Calculated properties

compound, symmetry, system, functional, remark, result, expt.
AlZr2Mg2, "I4/mmm, #139", -, DFT (PBEsol), -, minimum optical phonon frequency ω_min at the Γ point (imaginary modes negative) 103.2 1/cm, -
ordered Ba0.5Sr0.5PdGa, "P-3m1, #164", -, DFT (r2SCAN), -, ρ(300 K) 38 μΩ cm, -
Ca4AsPO, "I4mm, #107", -, DFT (r2SCAN), -, electron effective mass m* 0.31 m_0, -
In2TlKCl4, "P2/m, #10", -, r²SCAN+rVV10, doubtful, electron effective mass m* 0.37 m_0, -
Na2MoOF5, I4mm, -, DFT (PBEsol), -, average volume per atom 16 Å³ per atom, -
Al4Ga3P6As, "R3m, #160", -, DFT (PBEsol), -, formation energy per atom -0.5 eV per atom, -
ScTe, "P63/mmc, #194", "under biaxial strain of +1.6% in the (0001) plane, other dimensions fixed", DFT (PBEsol), -, "near-Fermi-level density of states (DOS, window half-width ≈ 0.2 eV) 0.575 states/eV per atom; energy relative to the unstrained structure 5.657 meV/atom; mean in-plane stress (negative in compression) 2.226 GPa", -
LiBa2CuAs2, P-6m2, -, HSE12s, -, calculated minimum direct energy gap 1.072 eV, -
SrCdO2, P4/mmm, -, DFT (r2SCAN), -, average volume per atom 16 Å³ per atom, -
Al3Nb3Si2C4, "P-3m1, #164", -, hybrid DFT (HSE06), -, "near-Fermi-level density of states (DOS, window half-width ≈ 0.4 eV) 0.254 states/eV per atom; G_VRH 81.35 GPa; modulus of elasticity (Hill average) 213.1 GPa; stiffness matrix element C11 362.9 GPa; stiffness matrix element C12 111.7 GPa; stiffness matrix element C13 100.3 GPa", -
LuCaNaH6, "P-6, #174", (0001) plane strained biaxially by -1.5%, hybrid DFT (HSE06), -, calculated VBM–CBM gap 4.2 eV, -
Sc2PdAl6, P-3m1, -, DFT (PBEsol), -, stiffness matrix element C33 124.6 GPa; stiffness matrix element C44 26.15 GPa; Poisson's ratio (Voigt–Reuss–Hill average) 0.329; polycrystalline longitudinal sound velocity 6.158 km s⁻¹; polycrystalline transverse sound velocity 3.107 km s⁻¹; Debye temperature from elastic constants 400.3 K, -
CsNbS3, Amm2, -, hybrid DFT (HSE06), doubtful: it includes the strain energy of another functional's geometry, formation energy per atom -1.1 eV per atom, -
Ga2Fe2S5, "P-3m1, #164", under uniaxial strain of +1.2% in the [11-20] direction, r²SCAN+rVV10, not the ground state; without LO-TO splitting, highest phonon wavenumber at q = 0 (without LO–TO splitting) 436 1/cm, -
Hf3MnO, Pm-3m, -, MACE-MPA-0 (machine-learned potential), -, polycrystalline longitudinal sound velocity 4.379 km s⁻¹; polycrystalline transverse sound velocity 2.332 km s⁻¹; Debye temperature from elastic constants 300.4 K, -
ordered Ga0.25Al0.75N, "R-3m, #166", -, MACE-MPA-0+D3(BJ) (machine-learned potential), -, formation energy per atom -1.1 eV per atom, -
PdBaTe2O6, "C2/c, #15", -, DFT (r2SCAN), -, average volume per atom 18 Å³ per atom, -
CIn4Cl6O, "R3m, #160", -, r²SCAN+D3(BJ), -, electron effective mass m* 1.39 m_0, -
WSrBa2O6, "I4/m, #87", -, DFT (PBEsol), -, average volume per atom 16 Å³ per atom, -
ordered Sc0.25In0.25Al0.5N, "P-4m2, #115", (001) plane strained biaxially by +0.8%, DFT (r2SCAN), -, energy relative to the unstrained structure 0.876 meV/atom; mean in-plane stress (negative in compression) 1.516 GPa, -
ZnSiSe3, R-3, -, HSE06+D3(BJ), -, calculated VBM–CBM gap 1.5 eV, -
Cd5MgS4Se2, "Cm, #8", -, SevenNet-0 (machine-learned potential), -, formation energy per atom -0.7 eV per atom, -
RuTi3, "Fm-3m, #225", -, DFT (PBEsol), -, formation energy per atom -0.3 eV per atom, -
ordered Cs1.5Rb0.5Te, "P-4m2, #115", (001) plane strained biaxially by -0.75%, r²SCAN+D3(BJ), -, energy relative to the unstrained structure 0.356 meV/atom; mean in-plane stress (negative in compression) -0.135 GPa, -
beta-HgCu2I4, "I-42m, #121", -, DFT (PBEsol), -, average volume per atom 32 Å³ per atom, volume 32.45 Å³/atom (diffraction)
epsilon-FeSi, "P213, #198", (001) plane strained biaxially by +3%, DFT (r2SCAN), without LO-TO splitting, highest phonon wavenumber at q = 0 (without LO–TO splitting) 470 1/cm, "unstrained FeSi (cubic B20, P213): highest zone-centre phonon 454 cm⁻¹ (single crystal, 4 K, far-infrared reflectivity)"
Rh2BaGeAs, "Fmm2, #42", -, r²SCAN+SOC, -, "near-Fermi-level density of states (DOS, window half-width ≈ 0.4 eV) 0.469 states/eV per atom", -
SnAg2MgS4, "P-42m, #111", (001) plane strained biaxially by -2%, hybrid DFT (HSE06), without LO-TO splitting, highest phonon wavenumber at q = 0 (without LO–TO splitting) 359 1/cm, -
Ga3Al2AsSb4, Imm2, -, HSEsol, -, calculated VBM–CBM gap 0.9 eV, -
CsKS, F-43m, -, DFT (r2SCAN), -, minimum optical phonon frequency ω_min at the Γ point (imaginary modes negative) 88.02 1/cm, -
Zn5MgO6, "P-3m1, #164", pressure: 3 GPa, vdW-DF-cx, -, calculated VBM–CBM gap 1.5 eV, -
TlNaSeTe, "I212121, #24", -, SevenNet-0 (machine-learned potential), doubtful: it relaxed to a cell whose proportions differ from the given one's by over 8%, minimum optical phonon frequency ω_min at the Γ point (imaginary modes negative) 35.55 1/cm, -